Calculated properties

PBE+rVV10L run on HfRu2N3 (P-3m1, no. 164) finished: formation energy = -0.27 eV per atom
PBE+U run on YCo2NiO6 (Cmcm, no. 63) finished: formation energy = -1.70 eV per atom
GW (G0W0@PBE) run on GeTe (P6_3mc, no. 186) finished: calculated band gap = 0.63 eV; vs experiment: GeTe (distorted rock salt, R3m): band gap = 0.6 eV
DFT-PBE run on ordered PtNiGe0.5Si1.5 (Pm, no. 6), (100)-plane biaxial strain: +1.6% (remark: doubtful) finished: energy relative to the unstrained cell = 5.245 meV/atom
RPBE run on S (P3_121, no. 152) (remark: doubtful: it relaxed to a cell whose proportions differ from the given one's by over 8%) finished: bulk modulus = 9 GPa; vs experiment: S (amorphous, glassy): bulk modulus = 7.9 GPa (273 K)
DFT-PBE run on Pb2PtMoF12 (C2/m, no. 12) finished: formation energy = -2.10 eV per atom
DFT-r2SCAN run on Pb2AlNbO6 (Amm2, no. 38) finished: hole mass (harmonic mean over directions) = 0.492 m_e
DFT-r2SCAN run on PbSnO2 (R3m, no. 160), (0001)-plane biaxial strain: +1.5% finished: energy relative to the unstrained cell = 2.785 meV/atom, mean in-plane stress, positive in tension = 1.660 GPa
PET-OMat-S (machine-learned potential) run on ordered Sn0.5Ge0.25Si0.25 (I2_12_12_1, no. 24) (remark: without LO-TO splitting) finished: highest zone-center phonon = 339 cm⁻¹
DFT-PBE run on Mg2CaHgTe4 (R3m, no. 160) finished: density = 5.728 g/cm³, mean distance to the nearest neighbour = 3.046 Å, lattice constant a = 4.336 Å, lattice constant c = 42.71 Å, mean distance from the Te site to its first shell of neighbours = 3.070 Å
r2SCAN+D3(BJ) run on TiSiO4 (Cmmm, no. 65) finished: bulk modulus = 275 GPa
DFT-PBEsol run on ZrZn3 (P6_3/mmc, no. 194) finished: density of states within about 0.2 eV of the Fermi level = 0.413 states/eV per atom
SevenNet-0 (machine-learned potential) run on SnGeSi2O8 (Imm2), +1% biaxial strain in the (010) plane finished: energy relative to the unstrained cell = 3.773 meV/atom, mean in-plane stress, positive in tension = 6.138 GPa
DFT-PBEsol run on ReMn3Zn4 (P4/mmm, no. 123) finished: formation energy = 0.21 eV per atom
DFT-PBE run on Ga3AlP2As2 (Pmm2), +1% uniaxial strain along [001] finished: calculated band gap = 1.05 eV
PBE0 run on Bi2ScAlO6 (P4/mmm), at 6 GPa finished: calculated smallest direct gap = 2.858 eV